TiV3O8 [P2/m] by DFT-PBEsol -> atomic volume 9.8 Å³/atom
SrCaHf2O6 [P4/mmm], P = 3 GPa by HSE06@PBE -> calculated band gap 5.56 eV
beta-SbO2 [C2/c], +1.6% uniaxial strain along [001], other dimensions held by DFT-PBEsol -> m_h* (harmonic average over directions) 1.327 mₑ, energy difference ΔE with respect to the unstrained lattice 1.881 meV atom⁻¹, stress along the uniaxial loading direction (positive for tension) 3.264 GPa
HgGeBr6, sheet by DFT (r2SCAN) -> IP 7.16 eV
Mg3PAs [Cmme], -1% biaxial strain parallel to (100) by PBEsol+D3(BJ) -> calculated band gap 0.52 eV
AlF3 [Pm-3m], -2% biaxial strain in the (001) plane by DFT (LDA) (remark: doubtful) -> m_h* (harmonic average over directions) 2.127 mₑ
Sn2Sb2Te5 [R3m], -1% biaxial strain parallel to (0001) by DFT (LDA) -> energy difference ΔE with respect to the unstrained lattice 1.478 meV atom⁻¹, ⟨σ_∥⟩ (tension positive) -0.743 GPa
Sr2HfTiO6 [P4/mmm], -1.5% biaxial strain parallel to (001) by MACE-MPA-0 (machine-learned potential) -> energy difference ΔE with respect to the unstrained lattice 7.136 meV atom⁻¹, ⟨σ_∥⟩ (tension positive) -5.972 GPa
BiRuAl2O6 [R3] by PET-OMat-S (machine-learned potential) -> lowest optical phonon frequency at Γ (imaginary shown as negative) 126.8 cm^-1
BaCaTi2O6 [P4/mmm], +1.5% biaxial strain parallel to (110) by MACE-MPA-0 (machine-learned potential) -> energy difference ΔE with respect to the unstrained lattice 6.034 meV atom⁻¹, ⟨σ_∥⟩ (tension positive) 5.048 GPa
Ni by DFT (LDA) -> near-Fermi-level density of states (DOS, window half-width ≈ 0.2 eV) 1.784 states/eV per atom, mean Fermi velocity ⟨v_F⟩ 2.709 10⁵ m/s, degree of spin polarisation around E_F -79.75 %, maximum spin magnetic moment on a single atom 0.632 Bohr magnetons [experiment: ordered moment = 0.6 μB (for Ni, reduced to saturation at 0 K)]
IrPtAl2 [P4/mmm], fixed CoPtAl2 cell by RPBE -> near-Fermi-level density of states (DOS, window half-width ≈ 0.2 eV) 0.483 states/eV per atom, mean Fermi velocity ⟨v_F⟩ 4.348 10⁵ m/s
V3Fe3Sn2 [P-6m2], +4.5% uniaxial deformation along [0001] by DFT-PBE -> lattice parameter a 5.494 angstrom, unit-cell edge length c 4.604 angstrom, ρ_calc 7.695 g/cm^3, mean nearest-neighbour distance 2.546 angstrom, shortest bond length from Fe to its first coordination sphere 2.460 angstrom, maximum first-shell bond length around iron 3.034 angstrom
Ti2SiGe [C2/m], +1.8% shear strain between [001] and [010] by AM05 -> near-Fermi-level density of states (DOS, window half-width ≈ 0.2 eV) 0.584 states/eV per atom, mean Fermi velocity ⟨v_F⟩ 3.749 10⁵ m/s, energy difference ΔE with respect to the unstrained lattice 0.713 meV atom⁻¹, shear component of the stress tensor 0.892 GPa
MgCdSSe [R3m] by DFT-PBEsol -> atomic volume 20.0 Å³/atom
Hf5Zr2C7 [C2/m] by PET-OMAD-S (machine-learned potential) -> bulk modulus B_0 224 GPa